First-principles data

Pb₂SnSr in P4/mmm (at 1.5 GPa) was studied in r2SCAN, where its ΔV/V0 equals -3.426 %.
Within PBEsol, rh-indium(III) oxide is found to have an average volume per atom of 13 A^3/atom. As measured, it has a volume of 12.61 Å³/atom (diffraction).
Rb4Ca3CdCl12 in Im-3m (-0.75% uniaxial strain along [001]) was studied in HSE06@PBE, where its calculated band gap equals 6.2 eV.
Within LDA, ordered Bi₂Se₀.₇₅S₀.₂₅ in P3m1 is found to have an average volume per atom of 30 A^3/atom.
Mn3GaN in Pm-3m was studied in PBEsol, where its formation energy from the elements equals -0.4 eV per atom.
Within PBEsol, Mn2CoNiP2 in Pmn21 (+4.5% biaxial strain in the (001) plane, other dimensions held) is found to have a DOS within ~0.4 eV of EF of 0.619 states/eV per atom, a spin polarisation near the Fermi level of -37.41 %, a maximum site-projected spin moment of 2.651 μB, a total energy per atom referenced to zero strain of 55.95 meV atom⁻¹ and an average in-plane normal stress (+ tensile, − compressive) of 16.73 GPa.
MoZrN₂ in P-3m1 was studied in PET-OMAD-S (machine-learned potential), where its formation energy from the elements equals -1.0 eV per atom.
NiCo₃Si₈ in Cmmm (at 10 GPa) was studied in PBEsol, where its cell parameter a equals 7.402 Å, its b equals 10.49 Å, its cell parameter along the c axis equals 3.704 Å, its crystallographic density Dx equals 5.314 g/cm3, its average nearest-neighbor distance equals 2.259 Å and its d_min(Ni–first shell) equals 2.284 Å.